DFT results

With r2SCAN+D3(BJ)-ATM, we obtain for VO₂ (P2₁/c) a volume of 9.1 Å³ per atom. In experiments on VO2 (P21/c), the volume is 9.79 Å³/atom (diffraction).
With DFT-PBEsol, we obtain for a sheet of SnSSe an ionization energy of 6.24 eV.
With DFT-PBE, we obtain for tetragonal MnCuAs (-1.5% biaxial strain in the (001) plane) a volume of 14.2 Å³ per atom.
With DFT-PBEsol, we obtain for Cu₂O (Pn3̄m) a volume of 12.6 Å³ per atom. Experimentally, Cu2O (Pn-3m) has a volume of 12.96 Å³/atom (diffraction).
Calculations on HfAl₂MgO₆ (I4̄2m) with DFT-PBEsol yield a density of 6.277 g/cm³, a mean distance to the nearest neighbour of 1.910 Å, a lattice constant a of 5.100 Å, a lattice constant c of 7.174 Å and a mean distance from the Mg site to its 20 nearest neighbours of 2.791 Å.
Calculations on Pd3Ni4 (R3m) (no spin) with DFT-PBEsol yield a volume of 12.3 Å³ per atom.
Calculations on C15 Al₂Sc (Fd3̄m) with PET-OMat-S (machine-learned potential) yield a volume of 18.2 Å³ per atom.
With HSE06@PBE, we obtain for SnAl₂SrO₆ (R32) a calculated smallest direct gap of 2.093 eV.